Simulation summary

According to r2SCAN ΔSCF on r2SCAN+rVV10 geometries, a C atom (in a molecule with no bond to the surface; bonded to H, O and 2 C) of intact adsorbed iPrOH on hydroxylated α-Al₂O₃(0001) surface with 15.3 bridging OH groups per nm² (coverage 0.73 per nm²) (remark: not checked against measurements) has a core-level C 1s binding-energy shift (relative to C bonded to H, O and 2 C in gaseous iPrOH) of -1.08 eV, an initial-state part of the C 1s shift (relative to C bonded to H, O and 2 C in gaseous iPrOH) of -0.17 eV and a final-state (screening) part of the C 1s shift (relative to C bonded to H, O and 2 C in gaseous iPrOH) of -0.91 eV.
According to RPBE on rescaled r2SCAN geometries, a free-standing 0.67 nm thick (110) film of Rh (space group Fm-3m) (5 atomic layers, with 9.8 H atoms/nm² adsorbed in an ordered layer on the top face) (remark: this method missed its lab check on elements' work functions) has a work function (mean of the top and bottom faces) of 4.47 eV.
At the DFT-PBEsol level, cubic TaC shows a lattice constant a of 4.439 Å. When TaC (Fm-3m) is measured, a = 4.453 Å (polycrystal, X-ray diffraction).
According to harmonic transition-state theory on optB88-vdW//rev-vdW-DF2, the loss of the (CH₃)₃CN ligand from Mo((CH₃)₃CN)* to give Mo* + (CH₃)₃CN* on the Si termination of Mo₅Si₃(110) (remark: the same calculation in rev-vdW-DF2 missed its lab check on barriers; the saddle has no imaginary mode on a rigid slab) has a log10 of the forward rate constant in s⁻¹ (200 °C) of -2.5, a log10 of the forward rate constant in s⁻¹ (300 °C) of 0.2, a log10 of the forward rate constant in s⁻¹ (400 °C) of 2.0 and a log10 of the backward rate constant in s⁻¹ (300 °C, per site at unit coverages) of 4.1.
According to r2SCAN with HSE06 band edges, Pᵢ in orthorhombic ordered Hf₀.₅Zr₀.₅O₂ (space group Cmmm) (remark: a lower state may be missing; a charge may not be stable) has a zero phonon line (hole capture at charge -4) of 4.61 eV, a relaxation energy (hole capture at charge -4) of 0.68 eV, a mean phonon energy (hole capture at charge -4) of 64 meV, a lower bound on the Huang Rhys factor (hole capture at charge -4) of 10.7, a classical barrier to nonradiative capture (hole capture at charge -4) of 5.71 eV and an emission width at 300 K (hole capture at charge -4) of 0.53 eV.
At the r2SCAN-D4//PBE0-D3(BJ) level, the gas-phase reaction TiMe4 → TiMe3 + Me shows a bond dissociation enthalpy at 298 K of 262.1 kJ/mol.
According to PBEsol ΔSCF on r2SCAN+rVV10 geometries, a Hf atom (bonded to 4 I, and to O of the surface) of intact adsorbed HfI4 on α-cristobalite SiO2(101) with 4.9 single silanols per nm² (coverage 0.61 per nm²) (remark: not checked against measurements; less sure for a transition metal in a compound) has a core-level Hf 4f7/2 binding-energy shift (relative to Hf bonded to 4 I in gaseous HfI4) of -0.60 eV.
According to RPBE//r2SCAN+rVV10, the reaction SiH2(g) → SiH2* (addition to dangling bonds; one Si atom bonds to the bare site) at a bare C atom at a step's edge on otherwise H-covered 4H-SiC(0001) with bilayer steps (a neighbouring C bears H, 2.62 nm² cell) (remark: not checked against measurements; a structure isn't fully relaxed) has a reaction energy (from the separated reactants to the product) of -2.40 eV.
According to ωB97M-V//PBE0-D3(BJ), the gas-phase reaction AlH2(CH3) → AlH + CH4 (remark: this method missed its lab check on main-group barriers) has an activation enthalpy at 298 K (one step) of 312.1 kJ/mol.
According to r2SCAN+rVV10, an interstitial sulfur atom inside an isolated WS₂ monolayer (2H polytype) with both in-plane lattice constants expanded by 4% (remark: the same atoms are lower as another defect; not checked against measurements) has a binding energy of the free neutral atom to the sheet (positive if bound) of -1.60 eV.
At the RPBE + transition-state theory with r2SCAN vibrations level, Siᵢ in orthorhombic ZrSi (space group Cmcm) (remark: the same calculation in r2SCAN missed its lab check on diffusion in compounds) shows a log10 of the defect's own diffusion coefficient in cm²/s at 300 °C (along c) of -16.9.
According to transition-state theory on optB88-vdW//r2SCAN+rVV10, the reaction [C6H5N]H* + SiH2(NEt2)2 → [C6H5N]SiH2(NEt2)* + HNEt2 (SiH2(NEt2)2 = bis(diethylamino)silane) at a full inhibitor layer of aniline (bound by aniline → C6H6N* + ½ H2; 2.6 per nm²) on bare Mo(110) (1.54 nm² cell, gas at 10 Pa) (remark: not checked against measurements; an unconfirmed saddle; with estimated vibrations) has a Arrhenius activation energy of the reaction from the adsorbed state (250 °C) of 1.60 eV, a log10 of the rate constant of the reaction from the adsorbed state in s⁻¹ (250 °C) of -3.7, a log10 of the reverse rate constant in s⁻¹ (250 °C) of 1.9 and a log10 of the reaction probability per collision (250 °C) of -14.9.